zircon-type CaCrO4: calculated and measured properties

### Volume
| source | value | notes |
|---|---|---|
| DFT-LDA | 12.87 Å³/atom | calculated |
| SevenNet-0 (machine-learned potential) | 14.26 Å³/atom | calculated |
| HSE06+D3 | 13.35 Å³/atom | calculated |
| PET-OMAD-S (machine-learned potential) | 13.48 Å³/atom | calculated |
| r²SCAN | 13.62 Å³/atom | calculated |
| HSE | 13.73 Å³/atom | calculated |
| PET-MAD-S 1.6 (machine-learned potential) | 13.63 Å³/atom | calculated |
| RPBE | 14.7 Å³/atom | calculated |
| revPBE | 14.72 Å³/atom | calculated |
| r2SCAN+rVV10 | 13.43 Å³/atom | calculated |
| PBEsol+U | 13.49 Å³/atom | calculated |
| GGA-PBEsol | 13.53 Å³/atom | calculated |
| GGA-PBE | 14.13 Å³/atom | calculated |
| rMS-RPBEl | 14.71 Å³/atom | calculated |
| measured | 13.89 Å³/atom | diffraction |

### Formation energy
| source | value | notes |
|---|---|---|
| HSE | -2.194 eV/atom | calculated |
| RPBE | -2.478 eV/atom | calculated |
| r²SCAN | -2.529 eV/atom | calculated |
| GGA-PBEsol | -2.452 eV/atom | calculated |
| TPSS | -2.312 eV/atom | calculated |
| r2SCAN+rVV10 | -2.564 eV/atom | calculated |
| GGA-PBE | -2.405 eV/atom | calculated |
| rMS-RPBEl | -2.167 eV/atom | calculated |
| HSE06+D3 | -2.228 eV/atom | calculated |
| WC | -2.527 eV/atom | calculated |
| DFT-LDA | -2.696 eV/atom | calculated |
| r2SCANh | -2.421 eV/atom | calculated |
| r2SCAN+U | -2.456 eV/atom | calculated |
| measured | -1379 kJ/mol, or -2.382 eV/atom | formation enthalpy, 298.15 K |
| measured | -337.1 kcal/mol, or -2.436 eV/atom | formation enthalpy |
| measured | -1379.1 kJ/mol, or -2.3822 eV/atom | formation enthalpy, single crystal, 298 K |

### Lattice constant a
| source | value | notes |
|---|---|---|
| GGA-PBE | 7.337 Å | calculated |
| GGA-PBEsol | 7.226 Å | calculated |
| r²SCAN | 7.26 Å | calculated |
| measured | 7.26 Å | H0_3 type |
| measured | 7.25 Å | ZrSiO4 type |